Computed values

formula & symmetry & theory & result & experiment \\
\hline
CrTi$_2$O$_5$ & #2 & HSE06 & theoretical direct band gap 1.62 eV & - \\
P-copper tungsten sulfide & - & HSE06 & theoretical direct band gap 2.66 eV; theoretical E$_g$^SOC 2.15 eV; theoretical minimum direct band gap with spin-orbit coupling 2.63 eV & Cu2WS4 (I-42m): optical gap = 2.1 eV (roughly, at an unstated temperature, by diffuse reflectance, on a powder) \\
CaTa$_2$O$_6$ (calcium metatantalate) & #225 & HSE06 & theoretical direct band gap 3.60 eV; theoretical E$_g$^SOC 3.48 eV; theoretical minimum direct band gap with spin-orbit coupling 3.48 eV & CaTa2O6 (phase not stated): band gap = 4.0 eV \\
Na2Ca2F7 & P-4m2 & HSE06 & theoretical direct band gap 1.79 eV & - \\
K3NaV2O7 & C2/m & HSE06 & theoretical direct band gap 5.15 eV; theoretical E$_g$^SOC 5.05 eV & - \\
ScInO3 & R-3 & HSE06 & theoretical direct band gap 5.08 eV; theoretical E$_g$^SOC 4.88 eV & - \\
SrVO3 & I4/mcm & GW (G₀W₀@HSE06) & theoretical direct band gap 1.42 eV; quasiparticle weight at the valence band maximum 0.73; quasi-particle pole strength at the conduction band bottom 0.75 & - \\
Ba$_3$GeO & #74 & HSE06 & theoretical direct band gap 0.31 eV; theoretical E$_g$^SOC 0.30 eV; theoretical minimum direct band gap with spin-orbit coupling 0.30 eV & Ba3GeO (Pnma): optical gap = 0.58 eV (at an unstated temperature, by diffuse reflectance, on a polycrystal); Ba3GeO (orthorhombic inverse perovskite, Pnma): band gap = 0.58 eV (ceramic, 300 K, diffuse reflectance) \\
Cs3La3US8 & R-3m & HSE06 & theoretical direct band gap 2.53 eV & - \\
chalcopyrite AgAlS2 & I-42d & GW (G₀W₀@r2SCAN) & theoretical direct band gap 3.44 eV; quasiparticle weight at the valence band maximum 0.78; quasi-particle pole strength at the conduction band bottom 0.81; theoretical E$_g$^SOC 3.43 eV; theoretical minimum direct band gap with spin-orbit coupling 3.43 eV & band gap = 3.19 eV (the energy of the direct band-edge exciton, at 300 K, by thermoreflectance spectroscopy, on a single crystal), band gap = 3.13 eV (chalcopyrite) \\
C26H29NO6 & P1 & HSE06 & theoretical direct band gap 4.60 eV; theoretical E$_g$^SOC 4.60 eV & - \\
AgTeO$_4$ & #29 & HSE06 & theoretical direct band gap 1.91 eV & - \\